Relaxed structures from a DFT study of Ge (Fd-3m) with V on 0.781% of the Ge sites (3.4×10²⁰ cm⁻³); periodic array of neutral dopants, at the undoped r2SCAN lattice

They can include metastable forms, forms that only their symmetry keeps from distorting, and reference structures, such as a clean host or a free molecule. Many lattices were held, and may come from another functional.

A doped cell (127 Ge and 1 V atoms, net moment 2.4 μB), relaxed in r2SCAN on the undoped crystal's lattice:
128
Lattice="0 11.353 11.353 11.353 0 11.353 11.353 11.353 0" pbc="T T T"
Ge 0.711 0.691 0.711
Ge 3.543 3.544 0.706
Ge 6.39 6.391 0.706
Ge 9.243 9.222 0.711
Ge 3.548 0.71 3.548
Ge 0.706 3.544 3.543
Ge 3.548 6.386 3.548
Ge 9.224 6.386 3.548
Ge 6.39 9.228 3.543
Ge 12.063 9.224 3.544
Ge 9.224 12.063 3.541
Ge 6.39 3.544 3.552
Ge 4.967 4.967 4.967
Ge 7.801 7.803 4.965
Ge 10.643 10.644 4.963
Ge 13.483 13.485 4.965
Ge 6.384 0.691 6.384
Ge 3.552 3.544 6.39
Ge 9.243 3.55 6.384
Ge 0.706 6.391 6.39
Ge 6.39 6.381 6.39
Ge 12.063 6.382 6.385
Ge 3.543 9.228 6.39
Ge 9.225 9.222 6.383
Ge 14.905 9.224 6.385
Ge 6.383 12.064 6.383
Ge 12.065 12.061 6.383
Ge 9.223 14.903 6.383
Ge 7.805 4.957 7.805
Ge 4.965 7.803 7.801
Ge 10.643 7.801 7.806
Ge 7.803 10.641 7.803
Ge 13.486 10.644 7.806
Ge 10.645 13.484 7.803
Ge 16.33 13.482 7.805
Ge 13.483 16.322 7.801
V 9.224 0.71 9.224
Ge 6.384 3.55 9.243
Ge 12.064 3.55 9.206
Ge 3.548 6.386 9.224
Ge 9.224 6.379 9.224
Ge 14.901 6.386 9.224
Ge 0.711 9.222 9.243
Ge 6.383 9.222 9.225
Ge 12.065 9.222 9.223
Ge 17.737 9.222 9.206
Ge 3.541 12.063 9.224
Ge 9.224 12.063 9.224
Ge 14.908 12.063 9.224
Ge 6.383 14.903 9.223
Ge 12.065 14.903 9.225
Ge 9.224 17.746 9.224
Ge 10.643 4.957 10.643
Ge 7.806 7.801 10.643
Ge 13.483 7.803 10.647
Ge 4.963 10.644 10.643
Ge 10.645 10.641 10.645
Ge 16.33 10.644 10.643
Ge 7.803 13.484 10.645
Ge 13.486 13.481 10.643
Ge 19.155 13.484 10.646
Ge 10.643 16.324 10.643
Ge 16.314 16.326 10.637
Ge 13.487 19.152 10.637
Ge 9.206 3.55 12.064
Ge 6.385 6.382 12.063
Ge 12.059 6.381 12.059
Ge 3.544 9.224 12.063
Ge 9.223 9.222 12.065
Ge 14.905 9.228 12.059
Ge 6.383 12.061 12.065
Ge 12.065 12.064 12.065
Ge 17.737 12.081 12.064
Ge 9.225 14.903 12.065
Ge 14.905 14.902 12.063
Ge 12.063 17.743 12.063
Ge 13.481 4.967 13.481
Ge 10.647 7.803 13.483
Ge 16.32 7.805 13.481
Ge 7.806 10.644 13.486
Ge 13.483 10.64 13.483
Ge 19.158 10.644 13.471
Ge 4.965 13.485 13.483
Ge 10.643 13.481 13.486
Ge 16.314 13.475 13.487
Ge 21.996 13.482 13.471
Ge 7.801 16.322 13.483
Ge 13.48 16.318 13.48
Ge 19.165 16.326 13.487
Ge 10.637 19.152 13.487
Ge 16.321 19.16 13.48
Ge 13.487 22.003 13.487
Ge 9.224 6.386 14.901
Ge 6.385 9.224 14.905
Ge 12.059 9.228 14.905
Ge 9.224 12.063 14.908
Ge 14.901 12.062 14.901
Ge 12.063 14.902 14.905
Ge 17.738 14.902 14.897
Ge 14.901 17.739 14.901
Ge 13.481 7.805 16.32
Ge 10.643 10.644 16.33
Ge 16.318 10.64 16.318
Ge 7.805 13.482 16.33
Ge 13.487 13.475 16.314
Ge 19.159 13.481 16.316
Ge 10.637 16.326 16.314
Ge 16.321 16.318 16.321
Ge 22 16.322 16.318
Ge 13.48 19.16 16.321
Ge 19.165 19.152 16.314
Ge 16.314 22.003 16.314
Ge 9.206 9.222 17.737
Ge 12.064 12.081 17.737
Ge 14.897 14.902 17.738
Ge 17.738 17.743 17.738
Ge 13.471 10.644 19.158
Ge 10.646 13.484 19.155
Ge 16.316 13.481 19.159
Ge 13.487 16.326 19.165
Ge 19.159 16.324 19.159
Ge 16.314 19.152 19.165
Ge 21.996 19.168 19.158
Ge 19.155 21.994 19.155
Ge 13.471 13.482 21.996
Ge 16.318 16.322 22
Ge 19.158 19.168 21.996
Ge 21.999 21.994 21.999
